formula, symmetry, case, method, theoretical minimum direct band gap [eV], experiment
monoclinic NaSbS2, C2/c, on the r2SCAN structure, QSGW, 2.31, "NaSbS2 (alloy, Fm-3m): smallest direct gap 2.0 eV (film, optical absorption)"
RbAuCl4, #15, cell and ions relaxed in r2SCAN+rVV10, HISS, 3.83, -